Q: What does r²SCAN+rVV10 give for GeInSe3 [P-31m]?
A: The density is 5.50 g/cm³, the energy above competing phases is -41 meV/atom and the cohesive energy is 3.48 eV/atom.

Task: estimate the r²SCAN+rVV10 result for C14 Laves phase BaMg2.
Answer: volume 33.4 Å³ per atom
Experimentally, it has a volume of 34.04 Å³/atom (293 K, diffraction).

Q: What does r²SCANh give for CaMg3Se16Zn12 [I-4m2]?
A: The volume is 24.0 Å³ per atom.

Q: What does r2SCAN give for Heusler Ag2LiSn?
A: The density is 7.82 g/cm³, the energy above competing phases is 10 meV/atom, the cohesive energy is 2.84 eV/atom and the states at Fermi level is 0.23 per eV per atom.

Q: What does r2SCAN give for Ni3P4Sc2 [Cmce]?
A: The shear modulus is 61 GPa and the Young's modulus is 159 GPa.

Task: estimate the RPA, on RPBE's structures result for the (0001) surface of HfTiN [P-3m1] (sites: 2).
Answer: adsorption energy of CO in the RPA -2.41 eV

Q: What does RPBE give for As2K2PPt4(001) surface [I-4m2]?
A: The adsorption energy of H by RPBE is 0.10 eV, the adsorption energy of CO by RPBE is -0.52 eV and the adsorption energy of H less that of CO by RPBE is 0.62 eV.

Q: What does r2SCAN give for AlRhTi2 [I4/mmm]?
A: The density is 6.11 g/cm³, the energy above competing phases is 145 meV/atom, the cohesive energy is 5.19 eV/atom and the states at Fermi level is 0.74 per eV per atom.

Q: What does RPBE give for Al2Ge2La(10-11) surface [P-3m1]?
A: The adsorption energy of H by RPBE is -0.30 eV, the adsorption energy of Cl by RPBE is -1.75 eV and the adsorption energy of H less that of Cl by RPBE is 1.44 eV.

Q: What does r²SCAN, against HSE06's band edges give for interstitial N in AgCuHgGeTe4 [I-4]?
A: The defect's donor level, below the conduction-band bottom is 0.09 eV and the defect's deepest level, from the nearer band edge is 0.09 eV.

Task: estimate the r2SCAN result for Hf14MnO32Zr [P1].
Answer: density 9.54 g/cm³, energy above competing phases 24 meV/atom and cohesive energy 7.60 eV/atom

Q: What does r2SCAN give for Ca2Fe2N3 [C2/m]?
A: The largest atomic moment is 2.83 μB, the magnetisation is 0.00 T and the lead of parallel spins over the best other order is -520 meV per magnetic atom.

Q: What does HSE06 give for WZ indium phosphide?
A: The complexity factor of the holes in HSE06 is 0.8, the hole mass in HSE06, in the lightest direction is 0.66 mₑ, the hole mass in HSE06, in the heaviest direction is 0.99 mₑ, the least vertical distance from the holes' band to the next, near its edge, in HSE06 is 0.04 eV, the assured complexity factor of the holes in HSE06 is 0.8 and the assured density-of-states mass of the holes in HSE06 is 0.65 mₑ.

Task: estimate the r2SCAN result for orthorhombic calcium stannate.
Answer: formation energy -2.50 eV per atom

Q: What does r²SCAN+U give for CrF24Ti7 [P-1]?
A: The calculated band gap is 1.45 eV.

Q: What does r²SCANh give for CaMg26Se27 [Fm-3m]?
A: The calculated band gap with spin-orbit coupling is 2.95 eV, the density is 4.18 g/cm³ and the energy above competing phases is 16 meV/atom.

Q: What does r2SCAN give for zinc gallate spinel?
A: The electronic permittivity by r2SCAN is 3.85.
When it is measured, the electronic permittivity is 3.78 (single crystal, infrared ellipsometry).

Q: What does r²SCANh give for C16O48SiTi7 [P-1]?
A: The calculated band gap is 3.34 eV.

Q: What does r2SCAN give for AlNiV [Cmcm]?
A: The density is 6.07 g/cm³, the energy above competing phases is 25 meV/atom, the cohesive energy is 4.74 eV/atom and the states at Fermi level is 0.73 per eV per atom.

Q: What does rev-vdW-DF2 give for Ni(ClO4)2 [R-3] (remark: the magnetic order is undecided)?
A: The magnetic moment is 0.18 μB per atom.

Q: What does r²SCAN+rVV10 give for AlGaSb2 [I-42d]?
A: The bulk modulus is 57 GPa.

Q: What does DD-RSH-CAM with spin-orbit coupling give for barium thiosilicate [P21/m]?
A: The calculated excess of the least direct gap over the band gap by DD-RSH-CAM is 0.03 eV.

Q: What does LDA give for an interstitial N atom in C7Nb10 [C2/m]?
A: The binding energy of one added N atom is 3.07 eV, the volume that one added N atom takes up is 0.4 Å³ and the change of the cell's net moment with one N atom added is 0.00 μB.

Q: What does r²SCANh give for C7Y4 [P21/c]?
A: The calculated band gap is 1.29 eV.

Q: What does r2SCAN give for CoGaMn [P3m1] (remark: 64% if the elements aren't told apart)?
A: The share of the equilibrium shape on its main form of face is 35 %.

Q: What does r²SCAN+rVV10 give for Be2F8K2Pb [R-3m]?
A: The electrons' distance to the next band at their edge is 1.14 eV, the holes' least distance to the next band, among the states near their edge is 0.85 eV, the hole mass in the lightest direction is 4.51 mₑ, the hole mass in the heaviest direction is 7.24 mₑ, the distance from the holes' edge to the other spin's is 0.00 eV and the holes' distance to the next band at their edge is 1.00 eV.

Task: estimate the r²SCAN+rVV10 result for A15 Mo3Pt(210) surface [Pm-3n].
Answer: work function 4.61 eV

Task: estimate the r2SCAN result for LiO6Ti3 [Cm].
Answer: bulk modulus 184 GPa

Q: What does GW (G0W0@HSE06) give for Ag2S3Te [Cc] (start: HSE06)?
A: The calculated band gap is 2.15 eV.

Q: What does r²SCANh give for kesterite-type copper zinc germanium selenide (no spin)?
A: The calculated least direct gap is 1.01 eV and the density is 5.55 g/cm³.
Experiment gives Cu2ZnGeSe4 (tetragonal) a density of 5.54 g/cm³ (calculated from lattice parameters). Experiment gives Cu2ZnGeSe4 (I-4) a band gap of 1.38 eV (powder, diffuse reflectance).

Q: What does LDA give for La5Si3(10-12) surface [P63/mcm]?
A: The work function is 3.10 eV.

Task: estimate the a learned potential, on slabs that it relaxed and DFT didn't result for α-B2CuO6Sr2.
Answer: mean surface energy of the equilibrium shape, from slabs that a learned potential relaxed and DFT didn't 0.97 J/m², share of the equilibrium shape on its main form of face, from slabs that a learned potential relaxed and DFT didn't 22 %, flatness of the equilibrium shape, from slabs that a learned potential relaxed and DFT didn't 1.14, elongation of the equilibrium shape, from slabs that a learned potential relaxed and DFT didn't 1.2 and sphericity of the equilibrium shape, from slabs that a learned potential relaxed and DFT didn't 0.93